In experiments on unstrained PdCu3 (Pm-3m), the volume is 12.56 Å³/atom (diffraction). At the EAM (force field) level, L12 PdCu$_{3}$ (Pm$\bar{3}$m) (+1.5% [110] uniaxial strain) shows an average volume per atom of 12.7 Å3/atom.

According to PET-OMat-S (machine-learned potential), N3 Nb2 Ti1 (Immm) (+1.5% (100) biaxial strain) has an average volume per atom of 10.7 Å3/atom.

In experiments on unstrained Cs2HgSe2 (Pbam), the volume is 39.83 Å³/atom (100 K, diffraction). According to GGA-PBEsol, Cs2HgSe2 (C2/m) (-1.2% biaxial strain in the (001) plane) has an average volume per atom of 41.5 Å3/atom.

At the PET-OMat-S (machine-learned potential) level, Ni2 Pt7 (Fmmm) shows an average volume per atom of 14.6 Å3/atom.

In the lab, As2 Ba1 O8 V1 (P21/c) at ambient pressure shows a volume of 13.99 Å³/atom (diffraction). According to GGA-PBEsol, As2 Ba1 O8 V1 (C2/m) (P = 15 GPa) has an average volume per atom of 11.7 Å3/atom.

At the r²SCAN level, Hf2 N3 Zr2 (R3m) (-0.8% [0001] uniaxial strain) shows an average volume per atom of 13.4 Å3/atom.

According to HSE, Au1 Co9 Sn2 (P$\bar{3}$m1) (remark: doubtful: the cells may be in different spin or electronic states, so their differences needn't come from the stated change) has an average volume per atom of 14.3 Å3/atom.

According to DFT-LDA, Al6 S3 Se2 Te1 (P3m1) has an average volume per atom of 23.2 Å3/atom.

According to r2SCAN+D3(BJ), S3 Se1 V1 W1 (P3m1) (P = 2 GPa) has an average volume per atom of 17.6 Å3/atom.

According to GGA-PBEsol, Au1 Ge3 Sc2 (P3m1) has an average volume per atom of 17.8 Å3/atom.

At the r²SCAN level, hafnium monosulfide (P6$_{3}$/mmc) shows an average volume per atom of 17.0 Å3/atom.

At the HISS level, cesium tetrafluoromanganate(II) (I4/mmm) (remark: not the ground state) shows an average volume per atom of 19.8 Å3/atom.

At the GGA-PBEsol level, Y2Pd12BiP (I4/mmm) shows an average volume per atom of 16.2 Å3/atom.

According to GGA-PBEsol, Cu3 Sb1 Te4 (I$\bar{4}$2m) has an average volume per atom of 27.1 Å3/atom.

At the MS2 level, ordered Ba$_{0.5}$Sr$_{0.5}$AgP (P$\bar{3}$m1) shows an average volume per atom of 24.4 Å3/atom.

In experiments on TiF3 (R-3c), the volume is 14.53 Å³/atom (diffraction). At the GGA-PBEsol level, ReO3-type titanium trifluoride shows an average volume per atom of 14.9 Å3/atom.

In experiments on CF4 (C2/c), the volume is 13.28 Å³/atom (diffraction). At the CHGNet 0.3.0+D3(BJ) (machine-learned potential) level, carbon tetrafluoride phase II shows an average volume per atom of 13.1 Å3/atom.

According to rigid-ion Morse (force field), Li2 O8 Ti3 Zn1 (P2$_{1}$3) has an average volume per atom of 10.6 Å3/atom.

According to PET-OMat-S (machine-learned potential), Ni7 Pb1 (Fm$\bar{3}$m) has an average volume per atom of 12.3 Å3/atom.

At the GFN1-xTB (tight binding) level, Pb3CdSe4 (P4/mmm) (+1% biaxial strain in the (100) plane) shows an average volume per atom of 26.1 Å3/atom.

According to SevenNet-l3i5 (machine-learned potential), MgZn2Se2Te (P3m1) has an average volume per atom of 26.8 Å3/atom.

At the vdW-DF2 level, Hf5 Pd1 (Cmmm) shows an average volume per atom of 22.1 Å3/atom.

According to HSE06+D3, C$_{8}$H$_{26}$Al$_{2}$N$_{4}$ (P$\bar{1}$) (+1% (001) biaxial strain) has an average volume per atom of 8.4 Å3/atom.

At the EAM (force field) level, Cu1 Mo1 Ta6 W4 (Imm2) shows an average volume per atom of 16.6 Å3/atom.